Simulation summary

Y2SSe2 (space group Immm, orthorhombic) / PET-OMAD-S (machine-learned potential) (remark: without LO-TO splitting) / highest Γ-point phonon frequency 275 cm^-1
In5NP4 (space group Imm2) / PBEsol / formation energy -0.10 eV per atom
In3Ir2Ag (space group P4/mmm, tetragonal) / RPA@r²SCAN / formation energy -0.10 eV per atom
ordered In0.8Al0.2P0.2As0.8 (space group Imm2, orthorhombic) / LDA / computed band-gap energy 0.20 eV
CGe2Pb4Si (space group I-42m, tetragonal) / HSE06 / cell volume per atom 27.4 Å³ per atom
ordered Mo0.5W2.5Co (space group P-4m2, tetragonal) / PBEsol / cell volume per atom 14.4 Å³ per atom
manganese hexafluorozirconate (space group R-3, rhombohedral) / PBEsol / lowest zone-center optical phonon frequency (negative if imaginary) 19.66 cm^-1
TiTaCo2Si2 (space group Amm2, orthorhombic), -1.2% (010) biaxial strain / rev-vdW-DF2 / cell volume per atom 13.0 Å³ per atom
RbLiGeF6 (space group P312), on the lattice of CsLiGeF6 / PBEsol / computed band-gap energy 6.03 eV
h-zirconium ruthenium phosphide (space group P-62m, hexagonal) / HSE06 / computed band-gap energy 0.00 eV [expt.: band gap = 0 eV (a metal, no gap)]
HfNiRhIn (space group F-43m, cubic), at the lattice parameters of HfRuRhIn / PBEsol / lowest zone-center optical phonon frequency (negative if imaginary) 112.4 cm^-1
4H-stannic sulfide (space group P63mc, hexagonal) / r²SCAN+D3(BJ) / computed band-gap energy 1.59 eV [expt.: band gap = 2.22 eV (4-layer polytype, optical absorption)]